Computed values

DFT-PBEsol run on ordered Hf0.4Zr0.6O2 (I4/mmm, tetragonal), +2.4% equibiaxial strain in (001) finished: calculated energy band gap = 3.0 eV
PBE0@PBE run on WMoS2Se2 (P3m1) finished: calculated minimum direct band gap = 2.504 eV; vs experiment: WMoS2Se2 (alloy, P63/mmc): optical gap 1.74 eV (nanostructure, UV-Vis absorbance)
DFT (r2SCAN) run on Pd2GeIn (C222, orthorhombic), at 5 gigapascals finished: lattice constant a = 2.963 Å, cell parameter along the b axis = 8.557 Å, c = 5.270 Å, crystallographic density Dx = 9.949 g/cc, mean distance to the closest neighbouring atom = 2.598 Å, minimum first-shell coordination distance d_min of Pd = 2.576 Å
PET-OMAD-S (machine-learned potential) run on ScIn3Al2N6 (P3m1, trigonal), under uniaxial strain of +4.5% in the [0001] direction finished: V/N = 14 Å³ per atom
LAK run on InAl5As2Sb4 (P3m1) finished: directionally averaged hole effective mass (harmonic mean) = 0.213 m0
MACE-MPA-0 (machine-learned potential) run on BiTe (R-3m), +1% biaxial strain in the (0001) plane (remark: doubtful: it relaxed to a cell whose proportions differ from the given one's by over 8%) finished: energy relative to the unstrained structure = 0.185 meV/atom, mean biaxial stress (tension positive) = 0.094 GPa
DFT-PBEsol run on TiWAl4 (Amm2), +1% uniaxial strain along [001] finished: V/N = 15 Å³ per atom
DFT-PBEsol run on IrNiGeSi (Pm, monoclinic), -2.25% equibiaxial strain in (001) finished: average DOS within approximately ±0.2 eV of the Fermi level = 0.338 states/eV per atom, energy relative to the unstrained structure = 13.70 meV/atom, mean biaxial stress (tension positive) = -7.168 GPa
HSE06@PBE run on MgPbGe2N4 (Cm, monoclinic), at 2.5 gigapascals finished: calculated energy band gap = 2.0 eV
GW (G0W0 from LDA) run on antifluorite disodium oxide finished: calculated energy band gap = 4.1 eV
PBE0 run on PbSiAs2 (R3m, rhombohedral), at 6 gigapascals finished: calculated energy band gap = 0.0 eV
WC run on ordered Ga0.5Al0.5P (P-4m2, tetragonal) finished: V/N = 20 Å³ per atom
PBE+D3(BJ) run on NaP2SbSe6 (C2) finished: V/N = 26 Å³ per atom
RPBE run on Y2MnNiPb2 (P-4m2) finished: magnetization M = 0.8 μ_B/atom
GFN1-xTB (tight binding) run on ordered Si0.5Sn0.5 (P6_3/mmc, hexagonal) (remark: doubtful: it relaxed to a cell whose proportions differ from the given one's by over 8%) finished: B0 = 73 GPa
PET-OMat-S (machine-learned potential) run on Li7TaO6 (R3, rhombohedral) finished: V/N = 9 Å³ per atom